Calculated properties

Formula  Symmetry  Case  Method  Remark  Result  observed
WRuO₄ (tungsten ruthenium oxide)  Cmmm  -  GGA-PBEsol  -  density of states within about 0.2 eV of the Fermi level 0.460 states/eV per atom; shear modulus (Hill average) 115.6 GPa; Young's modulus (Hill average) 304.9 GPa  -
CoP (cobalt phosphide)  -  (001) slab, thickness: approx. 11 Å  GGA-PBEsol  -  lattice constant a 3.232 Å; lattice constant b 5.002 Å; mean distance to the nearest neighbour 2.183 Å; height between the outermost atoms 10.10 Å  -
Ge1 N4 Si2  P2₁/m  (010)-oriented surface, 5.9 Å thin film  revPBE+D3  doubtful: it includes the strain energy of another functional's geometry  surface energy 2.61 J/m2  -
Au₃InGa₂Sb₂ (gold indium gallium antimonide)  Pmm2  -  GGA-PBE  -  mean distance from Ga to its 4 nearest neighbours 2.665 Å  -
ferroelectric LiTaO₃  -  -  PET-OMat-S+D3(BJ) (machine-learned potential)  -  volume 10.5 Å³/atom  volume = 10.56 Å³/atom (diffraction)
Al6As2PSb3  Cm  -  PET-OMat-S (machine-learned potential)  -  bulk modulus 57 GPa  -
PtGe2  Pnnm  (010) surface, 15.5 Å film  optB88-vdW  -  work function 4.63 eV  -
Fe-Co compound Fe₃Co  Pmma  (100)-oriented surface, 4.0 Å thin film  GGA-PBEsol  -  mean distance to the nearest neighbour 2.367 Å; distance between the film's outermost nuclei 2.030 Å; shortest distance between two atoms 2.344 Å  -
NbWSe3Te  P3m1  -  GGA-PBE  doubtful: it includes the strain energy of another functional's geometry  formation energy -0.57 eV/atom  -
C2 Ge4 Pb1 Si5  Cm  -  GGA-PBEsol  -  volume 18.5 Å³/atom  -
Br4 Cd3 Cl2  P-1  free-standing 2D crystal, 1 layer thick  r2SCAN+D4  -  calculated smallest direct gap 4.164 eV  -
ordered Hf₀.₅Zr₀.₅N  I4₁/amd  -  GGA-PBE  -  density of states within about 0.4 eV of the Fermi level 0.303 states/eV per atom  -
NaLiTiMoO6  R3  -  PET-MAD-S 1.6+D3(BJ) (machine-learned potential)  -  bulk modulus 99 GPa  -
hexagonal Ni₃Sn  -  (0001)-oriented surface, 10.5 Å thin film  GGA-PBEsol  -  work function 4.81 eV  -
ordered YTa₀.₅Nb₀.₅O₄  C2  neutral V_Y defect (site 2 of 2), 24-atom cell, μi = μi(pure element)  r²SCAN  doubtful: it includes the strain energy of another functional's geometry  formation energy 15.82 eV  -
ZnTe  F-43m  (110) surface, 10.9 Å film  WC  -  ionization potential 5.21 eV  ionisation energy = 5.76 eV ((110) face)
SrGaAl₂As (strontium gallium aluminum arsenide)  P3m1  Ge_Ga defect, substituted fraction x = 1/6  r²SCAN  -  density of states within about 0.4 eV of the Fermi level 0.210 states/eV per atom  -
Ga-Au-Bi compound Ga₂AuBi₃  P6/mmm  (11-20)-oriented surface, 10.9 Å thin film  GGA-PBEsol  doubtful  density of states within about 0.2 eV of the Fermi level 0.398 states/eV per atom  -
InN (indium nitride)  -  (11-20)-oriented surface, 7.0 Å thin film  HSE  -  ionization potential 5.81 eV  -
YSc₃InN₅ (yttrium scandium indium nitride)  R3m  neutral Hᵢ defect, periodic cell with 30 atoms  GGA-PBEsol  -  largest shift of a host atom 0.145 Å  -
YAlSc8N10  Cmmm  -  GGA-PBEsol  -  density 4.523 g/cm³; mean distance to the nearest neighbour 2.200 Å; lattice constant a 4.499 Å; lattice constant b 22.34 Å; lattice constant c 4.498 Å; mean distance from Y to its 6 nearest neighbours 2.271 Å  -
delta-WN  P-6m2  (11-20) surface, 10.0 Å film  GGA-PBEsol  -  density of states within about 0.2 eV of the Fermi level 0.446 states/eV per atom  -
L12 PdNi₃  -  Au_Ni defect, 16.7% Au doping  vdW-DF  -  density of states within about 0.4 eV of the Fermi level 1.480 states/eV per atom; spin polarisation near the Fermi level -66.31 %; net spin moment of the cell 3.756 μB; largest spin moment on one atom 0.738 μB  -
β-GeTe  -  -  LDA  doubtful: it includes the strain energy of another functional's geometry  formation energy -0.09 eV/atom  GeTe (R3m): formation enthalpy = -33.5 kJ/mol
Fe-Pd-Ni compound FePdNi  Imm2  (010)-oriented surface, 5.3 Å thin film  GGA-PBEsol  -  surface energy 2.44 J/m2  -
Si3Ge  P-4m2  -  GFN1-xTB (tight binding)  -  calculated gap between filled and empty levels 0.143 eV  -
alpha-quartz GeO₂  P3₁21  neutral Geᵢ defect, periodic cell with 27 atoms  PBEsol+D3  -  calculated widest gap near the Fermi level 2.211 eV; calculated gap between filled and empty levels 2.211 eV  undoped GeO2 (hexagonal, quartz type, P3121): band gap = 6.6 eV
Nb3Au  Pm-3n  Li substituting for Au, 1 in 8  PET-OMAD-S (machine-learned potential)  -  substitution energy 1.73 eV  -
TiNbO₄ (titanium niobium oxide)  Cmmm  (100)-oriented surface, 10.0 Å thin film  GGA-PBE  -  surface energy 0.77 J/m2  -
ordered Sn₀.₅Ge₀.₅S₀.₅Se₀.₅  Pmc2₁  free-standing 2D crystal, 1 layer thick  HSE06@PBE  -  calculated band gap 1.56 eV  -
Pd₂GaSb (palladium gallium antimonide)  Pmn2₁  (100)-oriented surface, 3.7 Å thin film  GGA-PBE  doubtful: it includes the strain energy of another functional's geometry  surface energy 0.86 J/m2  -
rock-salt CsCl  -  (110)-oriented surface, 12.2 Å thin film  HSE  -  ionization potential 6.44 eV  CsCl (Pm-3m): ionisation energy = 7.71 eV (photoelectric threshold)